DFT results

LuInOSe2 (P4/nmm) was studied in PBEsol+D3(BJ), where its CBM effective mass equals 0.11 m_0. Sn4Ge4SeSTe6 (Pm) (+2% biaxial strain in the (001) plane) was studied in HSE06 hybrid DFT, where its distance from tin to the furthest atom in its first coordination sphere equals 3.333 Å and its relative change in the (001) interplanar spacing equals -4.663 %. diyttrium carbide electride (+0.75% biaxial strain in the (10-10) plane) was studied in WC, where its average DOS within approximately ±0.2 eV of the Fermi level equals 0.935 states/eV per atom and its average electron speed at the Fermi level equals 2.168 10⁵ m/s. MgZn6Se5Te2 (R3m) (-1.6% biaxial strain in the (0001) plane) was studied in DFT (PBEsol), where its total energy per atom referenced to zero strain equals 4.759 meV/atom and its average in-plane normal stress (+ tensile, − compressive) equals -1.872 GPa. ordered PdGe0.5Si0.5 (P2_1) was studied in r2SCAN meta-GGA, where its average distance from the Pd site to its 13 nearest neighbors equals 2.911 Å. Within PET-OMat-S (machine-learned potential), Zn3STe2 (Imm2) is found to have a min. optical phonon freq. at Γ (imag. as negative) of 52.24 cm⁻¹. Within HSE06 hybrid DFT, Ni2InBi (P4mm) is found to have a ΔHf of 0.06 eV per atom. Within DFT (PBEsol), YTaO4 (Cmc21) (+1.5% uniaxial strain along [001]) is found to have a volume of 13.2 Å³/atom. When unstrained YTaO4 (P2/c) is measured, the volume is 12.21 Å³/atom (diffraction). Within MACE-MPA-0 (machine-learned potential), ZrNiSi2 (Cmcm) is found to have a bulk modulus B0 of 151 GPa. Within r2SCAN+D3(BJ), SbNS2Cl6 (Immm) (at 2 GPa) is found to have a volume of 23.0 Å³/atom. In experiments on SbNS2Cl6 (Immm) at ambient pressure, the volume is 26.22 Å³/atom (diffraction). Rh3Pt2Ni (P3m1) was studied in PBEsol+DMFT (remark: not the ground state), where its largest paramagnetic-state d-shell local moment at long times equals 0.388 μ_B, its maximum short-time (τ = 0) d-shell moment equals 1.331 μ_B and its mass enhancement factor equals 1.420. Within PET-OMat-S (machine-learned potential), Fe3Sn (P6_3/mmc) (-0.5% biaxial strain in the (10-10) plane) is found to have a volume of 13.8 Å³/atom. In the lab, unstrained Fe3Sn (P63/mmc) shows a volume of 13.98 Å³/atom (diffraction). ordered Cd0.75Zn0.25Se0.25Te0.75 (P3m1) was studied in DFT (PBEsol), where its ΔHf equals -0.41 eV per atom. Within r2SCAN meta-GGA, Y4Ni4Ga (C2/m) is found to have a calculated bandgap energy of 0.00 eV. LaAu2Li2 (I4/mmm) (+0.8% biaxial strain in the (001) plane) was studied in r2SCAN meta-GGA, where its volume equals 21.3 Å³/atom. Within HSE06+BSE, ordered Al0.75In0.25SF (P3m1) is found to have an Eb^exc of the direct-exciton ground state of 0.617 eV, a lowest optically allowed excitonic transition energy of 4.305 eV and a BSE refractive index at 589 nm of 2.081.